First-principles data

intermetallic Fe₅Co₃NiPd [Cm, No. 8] was studied in DFT-r2SCAN, where its density of states within about 0.2 eV of the Fermi level equals 0.594 states/eV per atom, its spin polarisation near the Fermi level equals -58.35 % and its largest spin moment on one atom equals 3.050 μB. Within DFT (LDA), Hf2Mo2C3 [R-3m] is found to have a calculated band gap of 0.0 eV. intermetallic TiFe₄Ir [F4̄3m, No. 216] (+2.4% uniaxial strain along [001], other dimensions held) was studied in PBEsol+DMFT, where its largest lasting moment of a d shell in the paramagnet equals 1.205 μB, its largest instantaneous moment of a d shell equals 2.097 μB and its mass enhancement of the quasiparticles equals 2.709. Within r2SCAN+D3(BJ), ZrSn₃S₈ (zirconium tin sulfide) [Cm, No. 8] is found to have a formation energy of -0.9 eV per atom. In experiments on unstrained MgGeO3 (Pbca), the optical gap is 5.68 eV (polycrystal, 295 K, diffuse reflectance). Within DFT-r2SCAN, magnesium metagermanate (MgGeO₃) [Pbca, No. 61] (-1.5% biaxial strain in the (001) plane) is found to have a calculated band gap of 3.9 eV. HfTi₂Cu₄Si₄ (hafnium titanium copper silicide) [Imm2, No. 44] (+1% biaxial strain in the (010) plane, other dimensions held) was studied in DFT-r2SCAN, where its density of states within about 0.4 eV of the Fermi level equals 0.490 states/eV per atom, its energy relative to the unstrained cell equals 2.943 meV/atom and its mean in-plane stress, positive in tension equals 3.630 GPa. Within MACE-MPA-0+D3(BJ) (machine-learned potential), AgS₂TaO₇ [Cmcm, No. 63] is found to have a formation energy of -1.7 eV per atom. changchengite (BiIrS) (-1.2% uniaxial strain along [001]) was studied in r2SCAN+D3(BJ)+SOC, where its volume equals 19 Å³ per atom. In experiments on MnTe (P63/mmc), the volume is 25.25 Å³/atom (diffraction). Within PET-OMat-S (machine-learned potential), manganese(II) telluride (MnTe) [P4₂/mnm, No. 136] (remark: not the ground state) is found to have a volume of 34 Å³ per atom. Within sX-LDA, AgCu₂VSe₄ (silver copper vanadium selenide) [P4̄2m, No. 111] is found to have a calculated smallest direct gap of 1.617 eV. Cr2TaNbC4 [Cmmm] was studied in HISS, where its density of states within about 0.4 eV of the Fermi level equals 0.117 states/eV per atom, its spin polarisation near the Fermi level equals 4.99 % and its largest spin moment on one atom equals 2.624 μB. Within DFT-r2SCAN, Ba4MgAgSn4 [Cm] (+6.75% shear strain between [100] and [010]) is found to have a calculated band gap of 0.0 eV. Within r2SCAN+D3(BJ), TeAsBr [P2₁/m, No. 11] is found to have a volume of 29 Å³ per atom. In experiments on ScB12 (UB12 type, Fm-3m) at ambient pressure, a = 7.422 Å (X-ray powder diffraction). In experiments on ScB12 (cubic, Fm-3m) at ambient pressure, the density is 2.836 g/cm³ (X-ray density). Within DFT-r2SCAN, ScB12 [Fm-3m] (at 3 GPa) is found to have a lattice constant a of 7.371 Å, a density of 2.897 g/cm³, a mean distance to the nearest neighbour of 1.763 Å, a shortest distance from Sc to its first shell of neighbours of 2.738 Å, a longest distance from Sc to its first shell of neighbours of 2.738 Å and a change in volume of -1.296 %. Within rev-vdW-DF2, Sn₂CdO₂I₂ [C2/m, No. 12] (on the lattice of CdSn2O2Br2) is found to have a calculated smallest direct gap of 1.624 eV. Within DFT-HSE06, CsRbK₂Cl₄ (cesium rubidium potassium chloride) [P2/m, No. 10] is found to have a lattice constant a of 8.075 Å, a lattice constant b of 4.656 Å, a lattice constant c of 8.114 Å, a density of 2.529 g/cm³, a mean distance to the nearest neighbour of 3.244 Å and a β of the conventional cell of 109.3 °.